Computed values

compound  symmetry  system  method  volume [Å^3/atom]  observed
Ga4PAs3  Pmm2, orthorhombic  -  GFN1-xTB (tight binding)  23.6  -
CsCl-type ZrCu  -  +1.5% (001) biaxial strain  EAM (force field)  16.4  -
Al6PAs3Sb2  Cm, monoclinic  under 8 GPa  PET-OMAD-S (machine-learned potential)  22.0  -
SnWTe4  P3m1  -  r²SCAN+rVV10  29.6  -
Ni4FePt3  I4/mmm, tetragonal  -  GGA-PBEsol  12.5  -
tetragonal ZrO2  -  -  LDA  10.8  volume = 11.13 Å³/atom (diffraction)
TaNbN2  P-6m2  +1.2% uniaxial strain along [1-100]  MACE-MPA-0 (machine-learned potential)  11.0  -
In3B5N8  P3m1, trigonal  -  PBE+D3(BJ)  11.4  -
In2AsP  P3m1, trigonal  -  GFN1-xTB (tight binding)  27.3  -
HfZrCl8  P2, monoclinic  -  rev-vdW-DF2  27.1  -
1T-PtTe2  -  -  LDA  23.5  volume = 24.43 Å³/atom (diffraction)
LaRh2As2  P4/nmm, tetragonal  -1.5% (001) biaxial strain  PET-OMAD-S (machine-learned potential)  18.0  -